Calculated properties

1. Tl4Nb2S11 (thallium niobium sulfide) (space group #2): PBE+D3 (remark: D3 may have made this false) formation energy per atom -0.6 eV atom⁻¹
2. USi3 (uranium silicide) (space group #221): SCAN lattice parameter a 3.975 Å; vs experiment: a = 4.035 Å (Cu3Au type)
3. chromite (FeCr2O4): DFT (PBE) magnetization M 0.1 Bohr magnetons per atom; vs experiment: saturation moment per atom 0.12 μB (spinel, 4.2 K, at 10 kOe)
4. TbB2 (terbium boride) (space group #191): PBE0 lattice parameter a 3.298 Å, lattice parameter c 3.883 Å; vs experiment: a = 3.296, c = 3.889 Å (diffraction)
5. paraelectric SbSI (space group #62): optB86b-vdW, Reuss's bound, as under hydrostatic pressure bulk modulus B0 20 GPa
6. Mn3B4 (manganese boride) (space group #71): rVV10 lattice parameter a 2.956 Å, lattice parameter b 2.990 Å, lattice parameter c 12.661 Å; vs experiment: a = 2.96, b = 3.032, c = 12.86 Å (diffraction, on the paper's own axes)
7. LaOBr (space group #129): LAK lattice parameter a 4.178 Å, lattice parameter c 7.764 Å; vs experiment: a = 4.159, c = 7.392 Å
8. MnPS3 (space group #12): MS2 (remark: in its own antiferromagnetic order) magnetization M 0.0 Bohr magnetons per atom
9. antifluorite Na2Se (space group Fm-3m), on the r2SCAN+rVV10 structure: DD-r2SCANH with spin-orbit coupling calculated energy gap 4.1 eV
10. wolframite-type MgWO4 (space group P2/c): PBE0 lattice parameter a 4.691 Å, lattice parameter b 5.685 Å, lattice parameter c 4.918 Å, beta 90.67 degrees; vs experiment: a = 4.689, b = 5.675, c = 4.929 Å (on the paper's own axes)
11. hexagonal WC (space group #187): r2SCANh mean atomic volume 10 Å^3/atom; vs experiment: volume 10.38 Å³/atom (diffraction)
12. CrCl3 (chromium chloride) (space group #12), geometry from r2SCAN+U with rVV10 dispersion: mTASK calculated energy gap 2.6 eV; vs experiment: optical gap 3.1 eV (monoclinic layered, optical transmission)